Crystal & Space group & Case & Method & Result & expt. \\
\hline
MoTi2SiC4 & P3m1 & - & PET-OMat-S (machine-learned potential) & elastic stiffness c44 52.07 GPa; VRH Poisson's ratio 0.367; speed of sound (longitudinal, polycrystalline) 7.446 km s⁻¹; transverse sound velocity v$_{t}$ of the polycrystalline aggregate 3.415 km s⁻¹; Debye temperature from elastic constants 493.3 K & - \\
AlGa$_{4}$P$_{4}$Sb & R3m & - & LDA & atomic volume 21.3 Å³/atom & - \\
FeSi & Pm$\bar{3}$m & under biaxial strain of -2% in the (110) plane & HSE06 & E(ε) − E(0) 13.54 meV atom⁻¹; direction-averaged in-plane stress σ$_{ip}$ (positive for tension) -11.55 GPa & - \\
Ti$_{4}$NbMo$_{3}$N$_{4}$ & I4mm & - & PBEsol & density of states N(E) averaged over approximately E$_{F}$ ± 0.4 eV 0.555 states/eV per atom; Voigt–Reuss–Hill shear modulus 108.3 GPa; polycrystalline Young's modulus (Hill) 283.9 GPa; max. Γ phonon freq. (computed cell) 658.1 cm⁻¹; VRH Poisson's ratio 0.310; speed of sound (longitudinal, polycrystalline) 7.323 km s⁻¹ & - \\
HfCuSn & P4/nmm & - & optPBE-vdW & atomic volume 19.1 Å³/atom & - \\
CdHgZnS3 & P3m1 & - & PET-MAD-S 1.6 (machine-learned potential) & elastic stiffness c44 16.21 GPa; VRH Poisson's ratio 0.365; speed of sound (longitudinal, polycrystalline) 3.929 km s⁻¹; transverse sound velocity v$_{t}$ of the polycrystalline aggregate 1.813 km s⁻¹; Debye temperature from elastic constants 212.1 K & - \\
In$_{2}$NAs & P3m1 & under biaxial strain of -1.5% in the (10$\bar{1}$0) plane & PBEsol & density of states N(E) averaged over approximately E$_{F}$ ± 0.2 eV 0.181 states/eV per atom; mean Fermi velocity ⟨v$_{F}$⟩ 3.725 10⁵ m/s; Drude ħω_p (rms average over x, y and z) 2.213 eV; mean ρ$_{0}$ × λ over crystal directions 49.28 10⁻¹⁶ Ω m²; E(ε) − E(0) 3.714 meV atom⁻¹; direction-averaged in-plane stress σ$_{ip}$ (positive for tension) -1.839 GPa & - \\
Sr$_{2}$CN$_{2}$Cl$_{2}$ & C2/m & - & HSE06 & theoretical direct band gap 5.934 eV & - \\
Rb$_{2}$BaSrI$_{6}$ & R3 & - & PBEsol & hole eff. mass (directional harmonic avg.) 0.937 m_e; Voigt–Reuss–Hill shear modulus 3.55 GPa; polycrystalline Young's modulus (Hill) 9.78 GPa; elastic stiffness c11 20.41 GPa; elastic stiffness c12 13.82 GPa; elastic stiffness c13 10.84 GPa & - \\
NaBaAs & P6$_{3}$/mmc & - & PBEsol & lowest Γ-point phonon frequency excluding acoustic modes (imaginary reported as negative) 68.55 cm⁻¹ & - \\
RbScO$_{2}$ & I$\bar{4}$2d & - & MACE-MPA-0 (machine-learned potential) & atomic volume 19.7 Å³/atom & RbScO2 (P63/mmc): volume 14.63 Å³/atom (diffraction) \\
AgCuGa$_{2}$S$_{2}$Te$_{2}$ & C2 & with the lattice vectors of AgCuIn$_{2}$S$_{2}$Te$_{2}$ & PET-OMAD-S+D3(BJ) (machine-learned potential) & lowest Γ-point phonon frequency excluding acoustic modes (imaginary reported as negative) 41.54 cm⁻¹ & - \\
AgZn$_{2}$GaSe$_{4}$ & I$\bar{4}$2m & -2.4% axial strain in the [110] direction & HSE06 & lowest Γ-point phonon frequency excluding acoustic modes (imaginary reported as negative) 48.21 cm⁻¹ & - \\
GaN & Cmc2$_{1}$ & - & r²SCAN & K$_{0}$ 195 GPa & GaN (wurtzite, P63mc): bulk modulus 207 GPa (single crystal, X-ray diffraction) \\
Ta2VCo2Ni & C2/m & - & optPBE-vdW & density of states N(E) averaged over approximately E$_{F}$ ± 0.2 eV 1.144 states/eV per atom & - \\
BaBe$_{2}$PAs & I4mm & - & PET-OMAD-S (machine-learned potential) & Voigt–Reuss–Hill shear modulus 33.67 GPa; polycrystalline Young's modulus (Hill) 85.50 GPa; elastic stiffness c11 123.5 GPa; elastic stiffness c12 31.49 GPa; elastic stiffness c13 43.51 GPa; elastic stiffness c33 79.95 GPa & - \\
Sc$_{2}$AlN$_{3}$ & I4/mmm & at a pressure of 4.5 GPa & optB88-vdW & theoretical direct band gap 0.386 eV & - \\
RbSnSb & R3m & on the lattice of RbSnAs & HSE06 & theoretical direct band gap 1.627 eV & - \\
Li$_{2}$HgGeS$_{2}$Se$_{2}$ & C2 & - & DD-PBE0 & theoretical direct band gap 2.400 eV & - \\
Th$_{4}$N$_{4}$ClF$_{3}$ & Cm & - & r²SCAN & static k value 14.9 & - \\
ScRh$_{2}$Pt & P4/mmm & - & PET-OMat-S (machine-learned potential) & Voigt–Reuss–Hill shear modulus 92.89 GPa; polycrystalline Young's modulus (Hill) 238.4 GPa; elastic stiffness c11 270.5 GPa; elastic stiffness c12 139.6 GPa; elastic stiffness c13 142.2 GPa; elastic stiffness c33 259.9 GPa & - \\
Mg2ScWS3O3 & P1 & - & PBEsol & K$_{0}$ 95 GPa & - \\
LaCoNiP$_{2}$ & I$\bar{4}$m2 & under biaxial strain of +2% in the (001) plane & PBEsol & theoretical band gap 0.00 eV & - \\
SiGeTe$_{2}$I$_{2}$ & P$\bar{1}$ & - & PET-MAD-S 1.6+D3(BJ) (machine-learned potential) & K$_{0}$ 15 GPa & - \\
Cd3S2Se & Immm & - & HSE06 & atomic volume 21.2 Å³/atom & - \\
CaAg$_{2}$S$_{2}$ & I4/mmm & - & WC & formation enthalpy -0.75 eV/atom & - \\
ZnCdGa$_{4}$O$_{8}$ & C2/m & - & r2SCAN+D3(BJ)-ATM & atomic volume 10.8 Å³/atom & - \\
Rh$_{5}$Pb & R32 & - & MACE-MPA-0 (machine-learned potential) & Voigt–Reuss–Hill shear modulus 64.73 GPa; polycrystalline Young's modulus (Hill) 175.1 GPa; elastic stiffness c11 302.5 GPa; elastic stiffness c12 161.1 GPa; elastic stiffness c13 137.6 GPa; elastic stiffness c33 300.7 GPa & - \\
FInO3Se & No. 11 & - & r²SCAN & theoretical band gap 3.54 eV & - \\
Rb$_{2}$NbSeBr$_{4}$Cl & I4mm & - & r2SCAN+D3(BJ)-ATM & max. Γ phonon freq. (computed cell) 347.2 cm⁻¹; ΔH$_{mix}$ relative to Rb$_{2}$NbSeCl$_{5}$ (I4mm) and Rb$_{2}$NbSeBr$_{5}$ (I4mm) 6.676 meV atom⁻¹ & - \\
MgBeGe$_{2}$As$_{4}$ & I$\bar{4}$ & - & optPBE-vdW & conduction-band effective mass 0.20 m_e & - \\
Hf$_{2}$CSb & P6$_{3}$/mmc & - & r²SCAN & theoretical band gap 0.00 eV & - \\